formula & symmetry & system & method & average volume per atom [Å3/atom] & experimental value \\
\hline
NaGe5 & P-421m, #113 & - & DFT (PBEsol) & 20.5 & - \\
SrGeTeS6 & P-31m, #162 & - & DFT (PBE) & 25.6 & - \\
ScPbPCl2 & P-6m2, #187 & - & DFT-LDA & 32.2 & - \\
HfSiC2 & P3m1, #156 & - & PET-MAD-S 1.6 (machine-learned potential) & 13.1 & - \\
NiCu3 & Cmmm & at 4.5 GPa & r2SCAN meta-GGA & 10.9 & - \\
Ba2YTaO6 & P4/mmm, #123 & -2% uniaxial strain along [110] & DFT (PBEsol) & 14.8 & - \\
Ba2TiRuO6 & Fm-3m, #225 & - & SevenNet-0 (machine-learned potential) & 13.2 & - \\
vacancy-ordered double perovskite Rb2SnBr6 & Fm-3m & +1.5% biaxial strain in the (110) plane & PET-OMat-S+D3(BJ) (machine-learned potential) & 34.8 & - \\
Fe3RhN & Pm-3m & +0.8% biaxial strain in the (111) plane & DFT-LDA & 10.3 & - \\
In3P2Sb & C222, #21 & - & DFT (PBEsol) & 28.7 & - \\
SnI4 & P-43m, #215 & - & rev-vdW-DF2 & 44.7 & SnI4 (Pa-3): volume = 46.07 Å³/atom (diffraction) \\
Y3Sc3FeSb2 & Amm2, #38 & +1% uniaxial strain along [010] & DFT (PBEsol) & 23.6 & - \\
In4Al2N4AsP & Cm, #8 & - & DFT (PBEsol) & 17.1 & - \\
double perovskite LiSr2ReO6 & Fm-3m, #225 & - & MACE-MPA-0 (machine-learned potential) & 12.5 & - \\
cubic CaVO3 & - & - & DFT (PBE) & 11.0 & - \\
Ag5In4Sn & Cm, #8 & -1% biaxial strain in the (010) plane & DFT (PBEsol) & 20.7 & - \\